Crystal & Symmetry & System & Functional & Remark & Maximum site-projected spin moment [Bohr magnetons] & lab value \\
\hline
Ba2AlTaO6 & Fm-3m, cubic & Zn incorporated on the Al sublattice, 1-in-4 replacement & r2SCAN & - & 0.122 & - \\
CrMn2O6 & - & sheet & PBE & - & 2.804 & - \\
L10 NiCu & - & neutral Ni on the Cu site, 32-site supercell & PBEsol & - & 0.418 & - \\
NaCl-type HoS(110) & - & 3.9 Å slab & HSE06 & - & 3.020 & - \\
rhombohedral CrCl3 & - & nanosheet, 2 layers thick & optB88-vdW & - & 2.939 & - \\
CoMg4O5 & Immm, orthorhombic & - & PBE & - & 2.565 & - \\
MnNiCl4 & - & nanosheet & PBEsol & - & 4.293 & - \\
BiSbScFeO6 & R3, rhombohedral & - & WC & - & 3.649 & - \\
Li2MnO2(0001) & P-3m1, trigonal & 20.9 Å slab & PBE+U & - & 4.494 & - \\
GdCl3 & P63/m & (0001) surface, 6.1 Å film & r2SCAN & - & 6.768 & - \\
Li4Mn3FeAs4O16 & Pm, monoclinic & - & PBE+U & not the ground state & 4.700 & - \\
CuCrS2 & R3m, rhombohedral & - & PBE & - & 2.660 & ordered moment = 2.37 μB (for Cr, by neutron diffraction) \\